DFT-r2SCAN gives the (001) surface of Ra4Nb6O13 (I4mm) a surface formation energy of 0.42 J/m^2.

DFT-r2SCAN predicts that Ti₁₄Na₃N₁₈ (134̄) (C2/m, #12) has a surface formation energy of 1.08 J/m^2.

r2SCAN+rVV10 predicts that BiRu₄Hf₃ (Im3̄m, #229) has a density of 14.11 g/cm3, an E_coh per atom of 6.68 eV atom⁻¹ and a density of states at the Fermi level of 0.49 per eV per atom.

r2SCAN+U predicts that CoRb₂Si₃O₉ (P1̄, #2) has a mean atomic volume of 12.9 Å^3/atom.

r2SCAN+rVV10 gives Zr₄Y₂C₅ClF (R3m, #160) a magnetic moment per atom of 0.00 μB per atom.

DFT-r2SCAN predicts that A15 Nb₃Ge (211) has a surface formation energy of 1.99 J/m^2.

HSE06 with spin-orbit coupling predicts that Bi2Sb2TeSe5 (P2/m) has a calculated E_gap of 0.13 eV.

G₀W₀@r2SCAN (with r2SCAN's spin-orbit coupling added) gives BeCdTe₂ (I4̄2d, #122) a calculated minimum direct band gap (G0W0+SOC) of 2.77 eV and a calculated G₀W₀+SOC gap difference Eg(direct) − Eg(fundamental) of 0.00 eV.

DFT-r2SCAN predicts that CrB (Pnma, #62) has a mean atomic volume of 8.4 Å^3/atom. In the lab, CrB (Cmcm) shows a volume of 8.55 Å³/atom (diffraction).

HSEsol gives ZnCdHg₂S₄ (P2, #3) a mean atomic volume of 23.4 Å^3/atom.

DFT-HSE06 gives SnSi₂O₅ (P2₁/c, #14) a magnetic moment per atom of 0.00 μB per atom.

r2SCAN+rVV10 predicts that InCl (Cmcm) has a compression modulus of 21 GPa.

r2SCAN+U gives V₉Ni₄O₂₇ (P1̄, #2) (remark: the magnetic order is undecided) a magnetic moment per atom of 0.17 μB per atom.

RPBE gives the (10-10) surface of YCo4B (P6/mmm) a RPBE ΔE_ads(*N) of -1.51 eV.

r2SCAN+rVV10 predicts that InAsP₆ (R3m, #160) has a formation energy per atom of -0.02 eV atom⁻¹.

DFT-HSE06 gives Ca₂GeS₄ (Pnma, #62) a calculated Eg (direct) of 3.73 eV and a calculated Eg^SOC of 3.68 eV.